At the DFT-PBEsol level, Ca<sub>2</sub>Ni<sub>6</sub>P<sub>5</sub> [I4/mmm] (uniaxially strained by +3% along [001]) shows an a-axis length of 3.794 Å, a c of 24.30 Å, a density of 5.574 g/cm^3, an average nearest-neighbor distance of 2.359 Å, a smallest first-neighbour distance of calcium of 2.923 Å and a largest Ca–ligand distance in the first coordination shell of 3.064 Å.
At the DFT-PBE level, orthorhombic PtSi [Pnma] (+1% biaxial strain in the (100) plane) shows a N(E) within ~0.2 eV of E<sub>F</sub> of 0.226 states/eV per atom.
According to PET-MAD-S 1.6 (machine-learned potential), Sr<sub>2</sub>SnTiO<sub>6</sub> [I4/m] (under biaxial strain of -1% in the (100) plane) has an atomic volume of 12.4 Å³ per atom.
According to SevenNet-0 (machine-learned potential), Ga<sub>2</sub>PSb [P3m1] (under biaxial strain of +2% in the (0001) plane) has a ΔE vs. the undeformed cell of 4.860 meV per atom and an average in-plane normal stress (+ tensile, − compressive) of 1.497 GPa.
At the PET-OMat-S (machine-learned potential) level, Y<sub>2</sub>Al<sub>5</sub>BN<sub>8</sub> [P3m1] (at 3 GPa) shows an atomic volume of 11.6 Å³ per atom.
At the DFT-PBEsol level, Zn<sub>3</sub>Al<sub>2</sub>Ge<sub>3</sub>N<sub>8</sub> [Pm] shows a N(E) within ~0.4 eV of E<sub>F</sub> of 0.144 states/eV per atom.
According to DFT-PBEsol, an isolated sheet of InGa<sub>5</sub>Te<sub>5</sub>Se (remark: doubtful) has an ionization energy of 5.22 eV.
At the vdW-DF level, HfZr<sub>2</sub>N<sub>3</sub> [P-3m1] (under biaxial strain of +2% in the (0001) plane) shows a theoretical E<sub>gap</sub> of 0.00 eV.
At the PET-OMat-S (machine-learned potential) level, Li2AgAuPd2O4 [Pmm2] (+1% biaxial strain in the (100) plane) shows a ΔE vs. the undeformed cell of 0.980 meV per atom and an average in-plane normal stress (+ tensile, − compressive) of 1.233 GPa.
According to DFT-PBE, RbLiSe [F-43m] has a conduction-band effective mass of 0.31 m0.
At the DFT-r2SCAN level, Pb2HfRuO6 [P4/mmm, no. 123] shows a N(E) within ~0.2 eV of E<sub>F</sub> of 0.233 states/eV per atom, a spin polarization near E<sub>F</sub> of -87.61 % and a maximum local spin moment of 1.210 Bohr magnetons.
At the DFT (LDA) level, rock-salt PbSe [Fm-3m] (+2% uniaxial strain along [110]) shows a lowest Γ-point phonon frequency excluding acoustic modes (imaginary reported as negative) of 11.94 cm^-1.
At the r²SCAN+D4 level, low quartz (silica) (+3.6% (0001) biaxial strain, out-of-plane dimension fixed) shows a theoretical minimum vertical band gap of 6.719 eV. When unstrained SiO2 (P42/mnm) is measured, the optical gap is 8.75 eV (single crystal, 290 K, optical absorption threshold).
At the PET-OMAD-S (machine-learned potential) level, four-layer hexagonal barium ruthenate shows an atomic volume of 13.2 Å³ per atom. Measurements on BaRuO3 (R-3m) find a volume of 13.78 Å³/atom (diffraction).
At the rev-vdW-DF2 level, W<sub>3</sub>MoTe<sub>8</sub> [Pm] ([001], [100] shear strain component = +3.38%) shows a N(E) within ~0.4 eV of E<sub>F</sub> of 0.314 states/eV per atom.
According to rSCAN, Ru<sub>4</sub>SnSi<sub>3</sub> [R3] has a formation energy of -0.42 eV atom⁻¹.
At the DFT-PBEsol level, Ti2VCN2 [C2/m] (-1.5% biaxial strain in the (100) plane) (remark: doubtful) shows a ΔE vs. the undeformed cell of 7.949 meV per atom.
At the PW91 level, MoPI [P-6m2] shows a N(E) within ~0.2 eV of E<sub>F</sub> of 0.685 states/eV per atom.
At the DFT-PBEsol level, WMoSeTe<sub>2</sub>S [P3m1] (under biaxial strain of +1% in the (0001) plane) shows a directionally averaged hole effective mass (harmonic mean) of 0.880 m0.
At the PW91 level, Cu2Al5 [P63/mmc] shows a N(E) within ~0.4 eV of E<sub>F</sub> of 0.355 states/eV per atom.
At the DFT-r2SCAN level, CsCl-type CoSi [Pm-3m] shows a magnetization M of 0.45 Bohr magnetons per atom.
At the SevenNet-l3i5 (machine-learned potential) level, ZrVC2 [P4/mmm] (remark: without LO-TO splitting) shows a top zone-centre optical mode of 619 cm^-1.
According to DFT-PBEsol, Pt6AgIn [P4/mmm] (+2% biaxial strain in the (110) plane) has a N(E) within ~0.2 eV of E<sub>F</sub> of 0.911 states/eV per atom, a ΔE vs. the undeformed cell of 11.95 meV per atom and an average in-plane normal stress (+ tensile, − compressive) of 6.246 GPa.
According to DFT-r2SCAN, WMoO<sub>6</sub> [Pmm2] (uniaxially strained by +3% along [100]) has a theoretical E<sub>gap</sub> of 0.35 eV.
According to DFT-PBE, Pt<sub>2</sub>Ni<sub>3</sub>Cu<sub>5</sub> [C2/m] has an atomic volume of 12.4 Å³ per atom.
At the DFT-PBEsol level, orthorhombic magnesium silicon nitride [Pna2<sub>1</sub>] (under biaxial strain of +2% in the (010) plane) shows a low-frequency dielectric constant of 9.0. In the lab, unstrained MgSiN2 (Pna21) shows a static permittivity of 9.5 (powder).
At the DFT-PBE level, Co<sub>3</sub>NiSi<sub>8</sub> [Cmmm] (under biaxial strain of +2% in the (010) plane) shows a largest Si–ligand distance in the first coordination shell of 2.369 Å and an out-of-plane strain normal to (010) of -2.253 %.
At the DFT-PBEsol level, Fe<sub>3</sub>CoAu<sub>2</sub> [P3m1] shows a density of 12.72 g/cm^3, an average nearest-neighbor distance of 2.533 Å, an a-axis length of 2.708 Å, a c of 12.76 Å and an average nearest-neighbor distance at the 12-coordinate Au site of 2.795 Å.
At the PBE+D3(BJ) level, CuInNF [R3m] shows a N(E) within ~0.2 eV of E<sub>F</sub> of 0.226 states/eV per atom and an average Fermi velocity of 1.922 10⁵ m/s.
At the GLLB-SC level, Sn<sub>2</sub>TiS<sub>5</sub>Se [P3m1] shows a conduction-band effective mass of 1.01 m0.
At the PBE+U level, V3CoAg3O8 [P-1] shows an a-axis length of 6.080 Å, a b of 6.081 Å and a c of 7.160 Å.
According to DFT (LDA), B2 TiRu [Pm-3m] (at 4.5 GPa) has an atomic volume of 13.6 Å³ per atom. Measurements on TiRu (Pm-3m) at ambient pressure find a volume of 14.42 Å³/atom (diffraction).